Computed values

- calcium manganese oxide (CaMn2O3) [Cmmm], constrained to the SrMn2O3 lattice: GGA-PBE nearest-neighbor distance averaged over all atoms 2.073 Å, mean distance between the calcium site and the 8 closest atoms 2.666 Å
- Si [Ia-3], +1% biaxial strain in the (001) plane: PET-OMAD-S (machine-learned potential) average volume per atom 18.2 Å³/atom [observed: unstrained Si (Ia-3): volume 18.26 Å³/atom (diffraction)]
- HfO2 [P42/nmc], +2% biaxial strain in the (001) plane, other dimensions held: PET-OMat-S (machine-learned potential) minimum optical phonon frequency ω_min at the Γ point (imaginary modes negative) -52.91 cm⁻¹
- Ge2Sc2Se5 [P-3m1]: rev-vdW-DF2 electron effective mass 0.24 m_e